First-principles data

Hg3SO6 in P3121 (+1.2% biaxial strain in the (0001) plane) was studied in r²SCAN+D3(BJ), where its volume equals 14.7 Å³/atom. As measured, unstrained Hg3SO6 (P31) has a volume of 14.37 Å³/atom (diffraction).

Ga2Al2As3Bi in Pm (uniaxially strained by -0.5% along [100]) was studied in HSEsol (remark: doubtful: the step to a band edge, which was taken from another method's bands, may not hold here), where its calculated band gap equals 0.00 eV.

zinc germanium nitride (ZnGeN2) in R3m was studied in LDA, where its volume equals 11.2 Å³/atom. In experiments on ZnGeN2 (Pna21), the volume is 11.40 Å³/atom (diffraction).

Within r²SCAN, CuTaS3 (copper tantalum sulfide) in Pnma (under biaxial strain of +1.5% in the (001) plane) is found to have a volume of 20.3 Å³/atom. In experiments on unstrained CuTaS3 (Pnma), the volume is 19.80 Å³/atom (diffraction).

Within EAM (force field), intermetallic TiCuAl4 in Cmme (remark: doubtful: it relaxed to a cell whose proportions differ from the given one's by over 8%; without LO-TO splitting) is found to have a top optical phonon of 349 cm-1.

LiNbS3 (lithium niobium sulfide) in R-3 (uniaxially strained by +0.75% along [1-100]) was studied in WC, where its hole mass (harmonic mean over directions) equals 0.827 m_e.

Within PET-OMat-S (machine-learned potential), olivine lithium ferrophosphate (uniaxially strained by +1% along [100]) (remark: not the ground state) is found to have a volume of 10.8 Å³/atom. Measurements on unstrained LiFePO4 (Pnma) find a volume of 10.40 Å³/atom (293 K, diffraction).

orthorhombic tridymite (SiO2) in C2221 (+4.5% uniaxial strain along [010], other dimensions held) was studied in non-SCC DFTB (tight binding), where its energy relative to the unstrained cell equals 8.649 meV/atom and its uniaxial stress, positive in tension equals 4.678 GPa.

Within GGA-PBE, MnNbAs2 (manganese niobium arsenide) in P-3m1 (remark: doubtful: it relaxed to a cell whose proportions differ from the given one's by over 8%) is found to have a net moment of 0.87 μB/atom.

Within GW (G0W0@PBE), antimony(III) sulfide (Sb2S3) in P-3m1 is found to have a calculated band gap of 0.56 eV. As measured, Sb2S3 (Pnma) has a band gap of 1.7 eV (0 K).

CaCu5-type LaCu5 was studied in revTPSS, where its volume equals 15.1 Å³/atom.

Within PET-OMat-S (machine-learned potential), Cd6S3Se2Te in Cm is found to have an energy of formation of -0.59 eV/atom.

InGaSSe in P3m1 (under biaxial strain of -1.5% in the (0001) plane) was studied in PBE+D3(BJ), where its mean electron mass equals 0.13 m_e.

Within GGA-PBEsol, intermetallic VMnFe4 in P-6m2 (under biaxial strain of +3% in the (0001) plane) (remark: doubtful) is found to have a strain normal to the (0001) plane of -1.611 %.

Within PET-OMAD-S (machine-learned potential), intermetallic Zr2Ga3Al3 in P-4m2 is found to have a bulk modulus of 95 GPa.

NbWAl6 in P4/mmm (at 12 GPa) was studied in PET-OMat-S (machine-learned potential), where its volume equals 14.4 Å³/atom.